Simulation summary

| Formula | Space group | System | Method | Remark | Result | observed |
|---|---|---|---|---|---|---|
| AgSnN | P63mc | - | DFT-PBE | - | cell length a 3.306 Å; lattice parameter c 10.73 Å; calculated density 7.865 g cm⁻³; average nearest-neighbor distance ⟨dNN⟩ 2.374 Å | - |
| MoWSe2Te2 | Imm2 | - | PBE+D3(BJ) | - | cell length a 3.389 Å; b-axis length 26.75 Å; lattice parameter c 5.843 Å; calculated density 8.689 g cm⁻³; average nearest-neighbor distance ⟨dNN⟩ 2.593 Å; shortest W nearest-neighbour distance 2.538 Å | - |
| Nd3Pr5CoAl3 | P63mc | - | DFT-PBE | - | cell length a 10.66 Å; lattice parameter c 7.012 Å | - |
| ReSr3H7 | P6_3/mmc | - | DFT-PBEsol | - | cell length a 5.436 Å; lattice parameter c 12.90 Å; calculated density 4.588 g cm⁻³; average nearest-neighbor distance ⟨dNN⟩ 2.034 Å | - |
| Zn7SSe6 | Imm2 | -1.2% uniaxial strain along [100] | DFT-PBEsol | - | cell length a 3.912 Å; b-axis length 27.72 Å; lattice parameter c 5.634 Å; calculated density 5.237 g cm⁻³; average nearest-neighbor distance ⟨dNN⟩ 2.402 Å; shortest S nearest-neighbour distance 2.331 Å | - |
| Cu3Ni2 | I4/mmm | +3% uniaxial strain parallel to [110] | DFT-PBEsol | - | cell length a 2.507 Å; lattice parameter c 17.46 Å; calculated density 9.329 g cm⁻³; average nearest-neighbor distance ⟨dNN⟩ 2.451 Å; shortest Cu nearest-neighbour distance 2.449 Å; distance from Cu to its farthest first-shell neighbor 2.550 Å | - |
| SnZn2GeO6 | R3 | biaxial ε∥ = -3%, (0001) plane | DFT-PBE | - | cell length a 5.066 Å; lattice parameter c 14.13 Å; calculated density 6.631 g cm⁻³; average nearest-neighbor distance ⟨dNN⟩ 1.942 Å; shortest Zn nearest-neighbour distance 1.973 Å; distance from Zn to its farthest first-shell neighbor 1.990 Å | - |
| Li4BaN2 | I41/amd | - | DFT-PBE | - | cell length a 3.867 Å; lattice parameter c 28.37 Å; calculated density 3.023 g cm⁻³; average nearest-neighbor distance ⟨dNN⟩ 2.111 Å | - |
| Pb4GdMg9 | I4/mcm | - | PBE+U | - | cell length a 9.876 Å; lattice parameter c 15.09 Å | - |
| Ga2Au | Fm-3m | - | DFT-PBEsol | - | cell length a 6.083 Å; calculated density 9.929 g cm⁻³; average nearest-neighbor distance ⟨dNN⟩ 2.634 Å | a = 6.075 Å (fluorite type) |
| MnCaO2 | I4_1/amd | - | DFT-PBE | - | cell length a 6.545 Å; lattice parameter c 9.288 Å; calculated density 4.241 g cm⁻³; average nearest-neighbor distance ⟨dNN⟩ 2.290 Å | - |
| GdLiK2Cl6 | Fm-3m | - | PBE+U | - | cell length a 10.44 Å | - |
| ordered Ge0.125Si0.875 | Amm2 | biaxial ε∥ = -1%, (100) plane | DFT-PBEsol | - | cell length a 3.893 Å; b-axis length 7.659 Å; lattice parameter c 10.81 Å; calculated density 2.773 g cm⁻³; average nearest-neighbor distance ⟨dNN⟩ 2.344 Å; shortest Si nearest-neighbour distance 2.333 Å | - |
| Nb2TaTi2N5 | C2/m | - | DFT-PBEsol | - | cell length a 10.13 Å; b-axis length 3.037 Å; lattice parameter c 7.523 Å; calculated density 8.805 g cm⁻³; average nearest-neighbor distance ⟨dNN⟩ 2.126 Å; lattice angle β of the conventional cell 119.7 deg | - |
| Cd3Y | Fm-3m | under 4 GPa pressure | DFT-r2SCAN | - | cell length a 7.006 Å; calculated density 8.232 g cm⁻³; average nearest-neighbor distance ⟨dNN⟩ 3.034 Å; shortest Y nearest-neighbour distance 3.034 Å; distance from Y to its farthest first-shell neighbor 3.034 Å; volumetric strain -5.162 % | Cd3Y (Fm-3m) at ambient pressure: a = 7.412 Å (diffraction) |
| antiperovskite NiFe3N | - | under 3 GPa pressure | DFT-PBEsol | - | cell length a 3.680 Å; calculated density 8.004 g cm⁻³; average nearest-neighbor distance ⟨dNN⟩ 1.992 Å; shortest N nearest-neighbour distance 1.840 Å; distance from N to its farthest first-shell neighbor 1.840 Å; volumetric strain -2.866 % | NiFe3N (cubic antiperovskite, Pm-3m) at ambient pressure: a = 3.79 Å |
| Mn2PCl | P3m1 | FM spin arrangement | DFT-PBEsol | - | cell length a 3.153 Å; lattice parameter c 7.501 Å; calculated density 4.533 g cm⁻³; average nearest-neighbor distance ⟨dNN⟩ 2.254 Å | - |
| ordered SnS1.25Se0.75 | Cm | -3% uniaxial strain parallel to [010] | PBE+D3(BJ) | - | cell length a 24.62 Å; b-axis length 3.622 Å; lattice parameter c 6.502 Å; calculated density 5.170 g cm⁻³; average nearest-neighbor distance ⟨dNN⟩ 2.602 Å; shortest Sn nearest-neighbour distance 2.572 Å | - |
| HfMn3Rb2F12 | R-3m | - | PBE+U | - | cell length a 7.677 Å; lattice parameter c 20.00 Å | - |
| MoReS3Se | P3m1 | +2.4% biaxial strain in the (0001) plane | PBE+D3(BJ) | - | cell length a 3.248 Å; lattice parameter c 23.96 Å; calculated density 6.940 g cm⁻³; average nearest-neighbor distance ⟨dNN⟩ 2.425 Å; shortest S nearest-neighbour distance 2.374 Å; distance from S to its farthest first-shell neighbor 2.422 Å | - |
| K2Mn2O3F2 | C2/m | - | PBE+U | - | cell length a 12.00 Å; b-axis length 8.554 Å; lattice parameter c 6.502 Å; lattice angle β of the conventional cell 91.40 deg | - |
| GeBiSb3Te7 | P3m1 | biaxial ε∥ = +3%, (0001) plane | rev-vdW-DF2 | - | cell length a 4.455 Å; lattice parameter c 22.98 Å; calculated density 6.476 g cm⁻³; average nearest-neighbor distance ⟨dNN⟩ 3.076 Å; shortest Te nearest-neighbour distance 3.043 Å; distance from Te to its farthest first-shell neighbor 3.286 Å | - |
| WTeO6 | P4/mmm | - | DFT-PBEsol | - | cell length a 5.359 Å; lattice parameter c 3.795 Å; calculated density 6.207 g cm⁻³; average nearest-neighbor distance ⟨dNN⟩ 1.895 Å | - |
| ordered PbSe0.4Te0.6 | C2/m | biaxial ε∥ = -1%, (001) plane | DFT-PBEsol | - | cell length a 13.95 Å; b-axis length 6.264 Å; lattice parameter c 9.987 Å; calculated density 8.445 g cm⁻³; average nearest-neighbor distance ⟨dNN⟩ 3.072 Å; shortest Te nearest-neighbour distance 3.132 Å | - |
| Ag2LiScF6 | Fm-3m | at 6 GPa | DFT-PBE | - | cell length a 7.830 Å; calculated density 5.280 g cm⁻³; average nearest-neighbor distance ⟨dNN⟩ 2.100 Å; mean distance between the fluorine site and the 2 closest atoms 1.957 Å | - |
| indium monobismuthide (InBi) | Immm | -0.5% uniaxial strain parallel to [100] | DFT-PBEsol | - | cell length a 3.253 Å; b-axis length 5.732 Å; lattice parameter c 6.208 Å; calculated density 9.291 g cm⁻³; average nearest-neighbor distance ⟨dNN⟩ 3.104 Å; shortest In nearest-neighbour distance 3.104 Å | - |
| SiO2 | P6322 | at 4 GPa | DFT-PBE | - | cell length a 4.877 Å; lattice parameter c 8.589 Å; calculated density 2.256 g cm⁻³; average nearest-neighbor distance ⟨dNN⟩ 1.612 Å; shortest Si nearest-neighbour distance 1.603 Å; distance from Si to its farthest first-shell neighbor 1.621 Å | SiO2 (phase not stated) at ambient pressure: density = 2.6 g/cm³ (not fused silica); SiO2 (β-tridymite (intermediate), P6322) at ambient pressure: a = 5.01 Å |
| VTiHf3N5 | Imm2 | - | DFT-PBE | doubtful | cell length a 3.132 Å; b-axis length 4.424 Å; lattice parameter c 15.61 Å; calculated density 10.82 g cm⁻³; average nearest-neighbor distance ⟨dNN⟩ 2.193 Å; shortest Hf nearest-neighbour distance 2.181 Å | - |
| La2Y3LuO9 | Cm | -1% biaxial strain in the (100) plane | DFT-PBE | - | cell length a 14.46 Å; b-axis length 3.547 Å; lattice parameter c 8.714 Å; calculated density 6.514 g cm⁻³; average nearest-neighbor distance ⟨dNN⟩ 2.279 Å; shortest La nearest-neighbour distance 2.314 Å | - |
| Ni6Ge2P | P-62m | biaxial ε∥ = +1%, (0001) plane | DFT-PBEsol | - | cell length a 6.161 Å; lattice parameter c 3.120 Å; calculated density 8.557 g cm⁻³; average nearest-neighbor distance ⟨dNN⟩ 2.288 Å; shortest P nearest-neighbour distance 2.210 Å; distance from P to its farthest first-shell neighbor 2.360 Å | - |
| TaNbO5 | Pm | +1.5% uniaxial strain along [001] | DFT-PBE | - | cell length a 3.860 Å; b-axis length 3.878 Å; lattice parameter c 6.943 Å; calculated density 5.943 g cm⁻³; average nearest-neighbor distance ⟨dNN⟩ 1.931 Å; shortest Nb nearest-neighbour distance 1.877 Å | - |
| KMnZr2F11 | P-1 | - | PBE+U | - | cell length a 5.848 Å; b-axis length 5.915 Å; lattice parameter c 7.868 Å | - |